Calculated properties

formula  symmetry  system  functional  volume [Å³ per atom]  measured
D022 TaPd3  I4/mmm  (110) in-plane biaxial strain of +1%  r2SCAN meta-GGA  15  unstrained TaPd3 (I4/mmm): volume 15.01 Å³/atom (diffraction)
Ag2MgSnSe2Te2  C2  -  r2SCAN meta-GGA  30  -